First-principles data

DFT (PBEsol) run on zinc-blende BeSe (F-43m), +1.5% uniaxial strain along [111] finished: minimum optical phonon frequency ω_min at the Γ point (imaginary modes negative) = 493.7 cm⁻¹, lattice thermal conductivity (κxx + κyy + κzz)/3 at 300 K = 102.8 W/mK, κ_lat ⊥ c at 300 K = 103.5 W/mK, c-axis κ_lat at 300 K = 101.2 W/mK, isotropic average of the lattice thermal conductivity tensor at 300 K in the absence of isotopic disorder = 246.6 W/mK
GW (G0W0 from PBE) run on zinc-blende boron monophosphide, +1.5% uniaxial strain parallel to [111] finished: calculated band gap Eg = 1.88 eV [lab value: unstrained BP (zincblende, F-43m): band gap 2.1 eV (300 K)]
DFT (PBEsol) run on alpha-Zr (P63/mmc), at 2 GPa finished: volume change = -1.971 %
TPSS run on Mg2Si (Fm-3m), -0.5% biaxial strain in the (110) plane (remark: doubtful: the gap is so narrow that the bands may be crossed or inverted) finished: calculated band gap Eg = 0.07 eV [lab value: unstrained Mg2Si (Fm-3m): band gap 0.77 eV (extrapolated to 0 K)]
DFT (r2SCAN) run on tetragonal lanthanum carbide finished: in-plane ρλ product = 14.97 10⁻¹⁶ Ω m², ρ × λ parallel to the c axis = 9.821 10⁻¹⁶ Ω m²
DFT (PBEsol) run on ordered In0.5Al0.5P (#156), -3% isotropic strain within the (0001) plane finished: bulk modulus B = 90 GPa
PET-OMat-S (machine-learned potential) run on CuAu-ordered Ga0.5Al0.5As finished: V/N = 23.7 Å3/atom
HSE06@PBE run on ordered In0.75Al0.25P (#115) finished: calculated band gap Eg = 1.89 eV [lab value: In0.75Al0.25P (alloy, P63mc): band gap 2.05 eV (nanostructure, 300 K, cathodoluminescence)]